PET-OMat-S (machine-learned potential) run on Cu5AgRu2 (P3m1, No. 156) finished: elastic modulus C44 = 43.54 GPa, Poisson's ratio (Voigt–Reuss–Hill average) = 0.344, polycrystalline longitudinal elastic wave velocity vl = 4.932 km s⁻¹, transverse elastic wave velocity in the polycrystal = 2.403 km s⁻¹, Debye temperature from elastic constants = 339.9 K
HSE06+D3 run on digallium pentatelluride (Cmc2_1, No. 36), under uniaxial strain of +0.8% in the [100] direction finished: theoretical smallest valence-to-conduction band gap at the same k-point = 1.432 eV; vs lab value: Ga2Te5 (I4/m): smallest direct gap 1.36 eV (film, optical absorption corrected for scattering)
PET-OMat-S (machine-learned potential) run on ZnHg3STe3 (R3m, No. 160) (remark: without LO-TO splitting) finished: highest optical phonon frequency at Γ = 231 1/cm
PBEsol run on NaLi2Ba3SbBi2 (Imm2, No. 44) finished: theoretical Eg = 0.59 eV